cubic AuCV$_3$ in Pm$\bar{3}$m, #221; r2SCAN; volume: 13 Å³/atom
rhombohedral Ba$_3$Nb$_2$O$_8$ in R$\bar{3}$, #148; r2SCAN; volume: 17 Å³/atom [measured: Ba3Nb2O8 (R-3m): volume = 17.29 Å³/atom (diffraction)]
Ba2AsF in I-42d; r²SCAN+rVV10; computed band gap: 0.9 eV
triclinic Na$_2$Nb$_4$O$_{11}$ in P1, #1; r²SCANh; computed least direct gap: 4.27 eV; density: 4.79 g/cm³ [measured: Na2Nb4O11 (C2/c): band gap = 3.6 eV (powder), density = 4.82 g/cm³ (X-ray density)]
monoclinic AgAsO$_2$ in C2, #5; r2SCAN; magnetic moment: 0.0 μB/atom
YTi2Ga4 in I4/mmm; r2SCAN; largest atomic moment: 0.76 μB; magnetisation: 0.00 T; size of the spin polarisation at Fermi level: 0.0 %; lead of parallel spins over the best other order: -13 meV per magnetic atom
tetragonal AsKMg in P4/nmm, #129; HSE06; computed band gap: 1.9 eV
CeNi4Cd in F-43m; r2SCAN; density: 9.41 g/cm³; energy above competing phases: -19 meV/atom; cohesive energy: 4.25 eV/atom; states at Fermi level: 0.36 per eV per atom
tetragonal Co$_2$Mn$_2$N in P4/mmm, #123; r2SCAN; bulk modulus: 173 GPa
rhombohedral AsO$_3$Sc in R$\bar{3}$, #148; r²SCAN+rVV10; volume: 14 Å³/atom
hexagonal I$_3$LiNi in P6$_3$22, #182; r²SCAN+rVV10; lead of parallel spins with both orders on one structure: -18.1 meV per magnetic atom; change of the lead of parallel spins for each 1% more volume: 1.36 meV per magnetic atom; excess volume of parallel spins over the opposed order: 0.66 %; size of the moments with parallel spins over that in the opposed order: 1.01; share of the antiparallel order's lead that 1% more volume takes away: 7.5 %; lead of the antiparallel order, with both orders on one structure: 18 meV per magnetic atom
tetragonal Ac$_2$INO$_5$ in P4bm, #100; HSE06; computed band gap: 3.4 eV
tetragonal AuF$_4$Tl in I4/mcm, #140; r²SCAN+rVV10; density: 7.48 g/cm³; energy above competing phases: 83 meV/atom; cohesive energy: 3.17 eV/atom
orthorhombic Br$_2$V in Pnn2, #34, transition: Néel; PBE force theorem, Monte Carlo; Néel temperature by the force theorem: 256 K [measured: Br2V (P-3m1): Néel temperature = 29.5 K (by neutron powder diffraction)]
rhombohedral AlF$_6$Li$_2$Rb in R$\bar{3}$c, #167; r2SCAN; magnetic moment: 0.0 μB/atom
tetragonal AuCrF$_6$K$_2$ in I4/mmm, #139; r²SCAN+U; volume: 17 Å³/atom